DFT (r2SCAN) gives Ta3B4 in #71 a V/N of 10.3 Å³ per atom. Measurements on it find a volume of 10.30 Å³/atom (diffraction).